Q: What does RPBE give for hexagonal tantalum diboride?
A: The density of states within about 0.2 eV of the Fermi level is 0.328 states/eV per atom and the mean Fermi velocity is 8.811 10⁵ m/s.

Q: What does PBEsol give for ordered Ge0.75Si0.25 (space group P-4m2)?
A: The bulk modulus is 75 GPa.

Q: What does PBEsol give for cubic boron monoarsenide (under biaxial strain of +2.4% in the (110) plane)?
A: The shear modulus (Hill average) is 119.7 GPa, the Young's modulus (Hill average) is 268.4 GPa, the energy relative to the unstrained cell is 16.62 meV/atom, the mean in-plane stress, positive in tension is 7.883 GPa and the Poisson's ratio (Hill average) is 0.121.
Experimentally, unstrained BAs (cubic, F-43m) has a Young's modulus of 388 GPa (single crystal) and a Poisson's ratio of 0.22. Experimentally, unstrained BAs (zincblende, F-43m) has a shear modulus of 128 GPa (single crystal, averaged).

Q: What does PBEsol give for MgNaAs (space group P4/nmm)?
A: The volume is 23 Å³/atom.
Measurements on it find a volume of 23.26 Å³/atom (diffraction).

Q: What does PBEsol give for PdTiSi (space group P4/nmm)?
A: The bulk modulus is 153 GPa.

Task: estimate the PBE result for zinc-blende BP (space group F-43m) (at 20 GPa).
Answer: volume 11 Å³/atom
When BP (F-43m) at ambient pressure is measured, the volume is 11.77 Å³/atom (diffraction).

Q: What does LDA give for MgLiAs (space group F-43m) (under 10 GPa)?
A: The electron effective mass is 0.30 m_e.

Q: What does PBEsol give for cadmoindite (cadmium thioindate)?
A: The hole mass (harmonic mean over directions) is 0.930 m_e.
As measured, CdIn2S4 (Fd-3m) has a hole mass of 0.3 m_e.

Q: What does PBEsol give for CsCl-type AgLi?
A: The bulk modulus is 50 GPa.

Q: What does PBEsol give for antifluorite dilithium selenide?
A: The Poisson's ratio (Hill average) is 0.196, the longitudinal speed of sound in a polycrystal is 4.933 km/s, the transverse speed of sound in a polycrystal is 3.033 km/s and the elastic Debye temperature is 383.6 K.

Task: estimate the PBE result for akimotoite (magnesium metasilicate).
Answer: theoretical smallest direct gap 6.153 eV
When MgSiO3 (enstatite, Pbca) is measured, the band gap is 8.8 eV (300 K, normal-incidence specular reflectance).

Q: What does HSEsol give for Mg3As2 (trimagnesium diarsenide) (space group C2/m)?
A: The theoretical band gap is 1.5 eV.
As measured, Mg3As2 (cubic, Ia-3) has a band gap of 2.6 eV.

Task: estimate the PBEsol result for Mg2Si (dimagnesium silicide) (space group Fm-3m) (uniaxial strain ε = +3% along [001]).
Answer: bulk modulus 52 GPa
In the lab, unstrained Mg2Si (Fm-3m) shows a bulk modulus of 55 GPa.

Q: What does PBE give for c-boron nitride?
A: The volume is 6 Å³/atom.
Experiment gives it a volume of 5.91 Å³/atom (diffraction).

Task: estimate the PBEsol result for LaPS4 (space group I-4) (remark: without LO-TO splitting).
Answer: highest zone-center phonon 544 cm-1

Task: estimate the PBEsol result for cubic cadmium monosulfide (space group F-43m).
Answer: volume 25 Å³/atom
In experiments on it, the volume is 24.81 Å³/atom (diffraction).